Simulation summary

When Al1 Co2 Ti3 [P4/mmm] is calculated with MACE-MPA-0 (machine-learned potential), the shear modulus (Hill average) is 57.21 GPa, the Young's modulus (Hill average) is 152.8 GPa, the elastic constant C11 is 230.3 GPa, the elastic constant C12 is 98.29 GPa, the elastic constant C13 is 124.8 GPa and the elastic constant C33 is 240.8 GPa.
We ran DFT (r2SCAN) on the (10-10) Gd1 La2 O3 surface [P-3m1] (thickness t = 9.2 Å) and found that its density of states within about 0.2 eV of the Fermi level is 0.305 states/eV per atom and its spin polarisation near the Fermi level is 13.02 %.
We ran DFT (r2SCAN) on the (11-20) Co4 Cu3 surface [R-3m] (thickness t = 3.7 Å) and found that its surface energy is 2.25 J/m².
We ran DFT (r2SCAN) on Hg1 I4 Sn1 Tl2 [C2/m] and found that its lattice constant a is 14.56 Å, its lattice constant b is 4.711 Å and its lattice constant c is 10.05 Å.
When the (100) Al1 Ca6 Zn1 surface [I4/mmm] (thickness t = 13.2 Å) is calculated with SG4, the calculated band gap is 0.00 eV.
We ran optB88-vdW on the (11-20) C1 Ta1 Ti1 surface [P3m1] (thickness t = 7.6 Å) and found that its work function is 3.09 eV.
We ran hybrid DFT (HSE06) on the (100) Al1 N1 O2 Zn2 surface [Cmc21] (thickness t = 9.5 Å) and found that its surface energy is 0.84 J/m².
We ran DFT (r2SCAN) on the neutral V_O defect (site 2 of 3) in In1 La3 O3 [C2/m] (calculated in a cell of 28 atoms) and found that its mean outward shift of the defect site's first shell of neighbours is 0.080 Å and its largest shift of a host atom is 0.130 Å.
Experiment gives CaRuO3 (Pnma) a band gap of 0 eV (a metal, no gap). When CaRuO3 (calcium ruthenium trioxide) [R-3c] is calculated with hybrid DFT (HSE06), the calculated band gap is 0.00 eV.
We ran r2SCAN+SOC on Au1 Ga3 Sc2 [P3m1] and found that its density of states within about 0.4 eV of the Fermi level is 0.264 states/eV per atom.
We ran DFT (r2SCAN) on the W_Ti defect (6-fold site) in Cu1 Sb5 Ti10 [C2] (1 in every 20 substituted) and found that its lattice constant a is 11.67 Å, its lattice constant b is 10.45 Å, its lattice constant c is 5.224 Å, its mean distance from the doped site to its 6 nearest neighbours is 2.710 Å and its change in volume per atom is -0.386 %.
We ran DFT (r2SCAN) on Mg1 Ni1 O3 [R-3] and found that its volume is 9.3 Å³ per atom.
We ran rVV10 on a 2D sheet of Mo4 Nb1 S1 Se9 [Cm] (1-layer) and found that its cleavage energy is 0.51 J/m².
We ran DFT-PBEsol on Au1 In2 Pd1 [P4/mmm] and found that its lowest optical phonon at the zone centre (negative if imaginary) is 58.85 cm⁻¹.
We ran HSE12 on the (100) Ge1 Mn1 Sr1 surface [P4/nmm] (thickness t = 9.9 Å) (remark: doubtful) and found that its work function is 2.88 eV.
When Nb2 Si6 W1 [C222] is calculated with DFT-PBEsol, the volume is 14.0 Å³ per atom.
We ran DFT-PBEsol on the (11-20) C2 Ta3 surface [R-3m] (thickness t = 10.9 Å) and found that its surface energy is 3.77 J/m².
When the Bi_Pt defect (next to 1 S, 2 Se and 3 Te) in Pt2 S2 Se1 Te1 [Cm] (1 in every 12 substituted) is calculated with r2SCAN+rVV10, the substitution energy is 1.53 eV.
We ran PBEsol+SOC on the (101) La4 Sc1 Y4 surface [I4/mmm] (thickness t = 9.1 Å) and found that its surface energy is 1.11 J/m².
We ran r2SCAN+rVV10 on Bi4 In8 S1 Se3 [C222] (remark: doubtful: it includes the strain energy of another functional's geometry) and found that its energy of mixing from In2BiSe and In2BiS in the I41/amd structure is 1.462 meV/atom.
When Ba2SrCaSe2S2 [P2/m] is calculated with PET-MAD-S 1.6 (machine-learned potential), the transverse speed of sound in a polycrystal is 2.664 km/s and the elastic Debye temperature is 280.8 K.
When the neutral V_Zn defect (site 6 of 7) in S5 Se1 Te1 Zn7 [R3m] (pure-element reservoirs, 42-atom supercell) is calculated with DFT-PBEsol, the formation energy is 3.36 eV.
We ran DFT-PBEsol on AuAlTe2 [I-42d] and found that its shear modulus (Hill average) is 19.89 GPa, its Young's modulus (Hill average) is 53.45 GPa, its elastic constant C11 is 74.31 GPa, its elastic constant C12 is 48.36 GPa, its elastic constant C13 is 48.95 GPa and its elastic constant C33 is 72.22 GPa.
We ran PBEsol+DMFT on a (001)-oriented film of Ga1 Ni1 O3 (~9 Å thick ({0001} of the parent hexagonal lattice), outermost Ga replaced by In) and found that its largest lasting moment of a d shell in the paramagnet is 1.750 μB and its largest instantaneous moment of a d shell is 1.823 μB.
We ran DFT-PBEsol on the (11-20) Cd1 Pb2 Sn1 Te4 surface [R3m] (thickness t = 11.2 Å) and found that its electron affinity is 4.11 eV.
When Al2 As3 Ga6 P5 [Pm] is calculated with LMBJ, the calculated widest gap near the Fermi level is 1.877 eV and the calculated gap between filled and empty levels is 1.877 eV.
When the neutral Sc_Cu defect in Cu1 Fe2 Sc5 [Fmmm] (calculated in a cell of 32 atoms) is calculated with HISS, the density of states within about 0.4 eV of the Fermi level is 0.572 states/eV per atom, the spin polarisation near the Fermi level is 0.06 %, the net spin moment of the cell is 7.616 μB and the largest spin moment on one atom is 2.822 μB.
We ran DFT-PBEsol on the (10-10) Mn3 Pt1 Rh2 surface [P-3m1] (thickness t = 11.1 Å) and found that its mean distance to the nearest neighbour is 2.536 Å, its distance between the film's outermost nuclei is 9.905 Å and its shortest distance between two atoms is 2.390 Å.
When a neutral In interstitial in MgAu6In [P-6m2] (24-atom cell, from the pure elements) is calculated with MACE-MPA-0 (machine-learned potential), the formation energy is 2.01 eV.
When Cu3 Ni3 Pd4 Rh2 [I4/mmm] is calculated with DFT-PBEsol, the volume is 12.7 Å³ per atom.
When the (100) surface of V3Ru4Ni [I4/mmm] (8.4 Å film) is calculated with DFT-PBEsol, the surface energy is 2.80 J/m².
We ran MACE-MPA-0 (machine-learned potential) on Sr3PdSn3Bi2 [P-62m] and found that its volume is 30.8 Å³ per atom.